Calculations on Al4Co2Rh (R-3m) with SevenNet-l3i5 (machine-learned potential) yield a lowest Γ-point phonon frequency excluding acoustic modes (imaginary reported as negative) of 146.9 cm-1.
Calculations on BiNa2O6Ta (R3) with DD-r²SCANH yield a computed lowest direct band-gap energy E_dir of 3.623 eV.
Calculations on AlCa3Mg2 (P4/mmm) with r²SCAN+SOC yield an atomic volume of 29.2 Å³/atom.
Calculations on Li2MgCdN2 (R3m) with PET-OMat-S (machine-learned potential) yield a Hill-averaged shear modulus G_H of 52.75 GPa, a polycrystalline Young's modulus (Hill) of 133.1 GPa, a c11 of 157.7 GPa, a c12 of 42.59 GPa, a c13 of 76.44 GPa and a c33 of 133.3 GPa.
Calculations on Cd2LaPt2 (I4/mmm) (using the LaPt2Sn2 cell parameters) with MS-PBEl yield a N(E) within ~0.2 eV of E_F of 0.649 states/eV per atom.
Calculations on Zr6InGa2N3 (C2/m) (on the lattice of Zr6AlGa2N3) with DFT-r2SCAN (remark: without LO-TO splitting) yield a maximum zone-center phonon frequency (no LO-TO splitting) of 530 cm-1.
Calculations on BaCu2MgP2 (P-3m1) (biaxially strained by -1% in the (11-20) plane) with DFT-r2SCAN (remark: without LO-TO splitting) yield a maximum zone-center phonon frequency (no LO-TO splitting) of 282 cm-1.
With vdW-DF3-opt1, we obtain for AgCdScY (F-43m) a ΔH_f of -0.33 eV atom⁻¹.
With DFT-PBEsol, we obtain for rhombohedral Al4C3 (-1.5% [1-100] uniaxial strain) an atomic volume of 11.4 Å³/atom. When unstrained Al4C3 (R-3m) is measured, the volume is 11.42 Å³/atom (diffraction).
Calculations on B4Cr (Immm) (biaxially strained by -1.6% in the (001) plane) with vdW-DF3-opt1 yield an atomic volume of 7.1 Å³/atom. Experimentally, unstrained B4Cr (Immm) has a volume of 7.48 Å³/atom (293 K, diffraction).
With DFT-r2SCAN, we obtain for Zr2Co (I4/mmm) (on the lattice of Ti2Co) an average nearest-neighbour interatomic distance of 2.578 Å and an average Zr-site bond length (14 nearest neighbors) of 2.853 Å.
Calculations on Al2O6W (P-31m) with WC yield a conduction-band effective mass of 1.53 m₀.
Calculations on PbSiSn2 (R3m) with TM (remark: doubtful: the cell isn't fully relaxed) yield a N(E) within ~0.2 eV of E_F of 0.204 states/eV per atom.
With DFT-r2SCAN, we obtain for AlGa2InO6 (R-3) (5 GPa) an a-axis length of 5.129 Å, a lattice constant c of 13.47 Å, a density of 6.126 g cm⁻³, an average nearest-neighbour interatomic distance of 1.912 Å, a shortest O–neighbor distance in the first coordination shell of 1.884 Å and a distance from oxygen to the furthest atom in its first coordination sphere of 2.174 Å.
Calculations on HfYZn4 (P4/mmm) with DFT-r2SCAN yield a c-axis resistivity scaling figure of merit (ρ_0λ) of 14.46 10⁻¹⁶ Ω m².
With optB88-vdW, we obtain for ScGe2SbSe5 (P3m1) a computed electronic band gap of 0.00 eV.
With DFT-PBEsol, we obtain for B2EuIr3 (P6/mmm) a net magnetization of 1.11 μB per atom.
With r²SCAN+rVV10, we obtain for CaPtSi2 (P63/mmc) a N(E) within ~0.2 eV of E_F of 0.354 states/eV per atom.
With optB86b-vdW, we obtain for BePb3S2Te2 (R3m) (remark: doubtful: it includes the strain energy of another functional's geometry) a ΔH_f of -0.33 eV atom⁻¹.
Calculations on NiO2Pd (R-3m) with PBEsol+DMFT yield a long-time d-shell moment in the paramagnet (maximum over sites) of 1.068 μ_B, a largest instantaneous d-shell magnetic moment of 1.532 μ_B and a quasiparticle mass enhancement factor m*/m_b of 3.082.
With DFT-HSE06, we obtain for AgCuCdSiSe4 (I-4) (+3.6% uniaxial strain along [110], other dimensions held) an average nearest-neighbour interatomic distance of 2.425 Å, a shortest Cu–neighbor distance in the first coordination shell of 2.475 Å and a distance from copper to the furthest atom in its first coordination sphere of 2.477 Å.
Calculations on Na2In3Br5 (C2/m) with DFT-r2SCAN yield an avg. distance from Br to its 6 NNs of 3.193 Å.
With DFT-PBEsol, we obtain for Pb5S2SnTe4 (Pm) (-3.6% biaxial strain in (100), no Poisson relaxation) a lowest Γ-point phonon frequency excluding acoustic modes (imaginary reported as negative) of 32.09 cm-1.
Calculations on Ge6Ti2V (C222) with AM05 yield an atomic volume of 15.0 Å³/atom.
With PBEsol+SOC, we obtain for Cu2InMg3 (P4/mmm) (biaxially strained by +0.75% in the (001) plane) a N(E) within ~0.2 eV of E_F of 0.300 states/eV per atom.
With DFT-PBEsol, we obtain for InO6ScZn3 (R3m) (4 GPa) (remark: without LO-TO splitting) a maximum zone-center phonon frequency (no LO-TO splitting) of 691 cm-1.
With MACE-MPA-0+D3(BJ) (machine-learned potential), we obtain for O16Se3Te5 (Pm) (remark: doubtful: it relaxed to a cell whose proportions differ from the given one's by over 8%) an atomic volume of 15.1 Å³/atom.
Calculations on Co2GeSi2 (P-3m1) with DFT-HSE06 yield a N(E) within ~0.2 eV of E_F of 0.245 states/eV per atom.
Calculations on Hg2SeTe (P3m1) (+0.75% [1-100] uniaxial strain) with DFT-r2SCAN yield a computed electronic band gap of 0.00 eV.
With MACE-MPA-0 (machine-learned potential), we obtain for CrTiV2 (P4/mmm) (remark: doubtful: the cell is unstable against strain in DFT) a Hill-averaged shear modulus G_H of 33.97 GPa, a polycrystalline Young's modulus (Hill) of 94.26 GPa, a c11 of 254.3 GPa, a c12 of 91.03 GPa, a c13 of 95.27 GPa and a c33 of 195.2 GPa.
Calculations on Al3AsP2 (Imm2) (biaxially strained by +1.5% in the (100) plane) with optB88-vdW yield a strain energy of 4.936 meV atom⁻¹ and a mean in-plane stress (negative in compression) of 2.418 GPa.
Calculations on BaGe3Pd (I4mm) (2 GPa) with optB88-vdW (remark: without LO-TO splitting) yield a maximum zone-center phonon frequency (no LO-TO splitting) of 190 cm-1.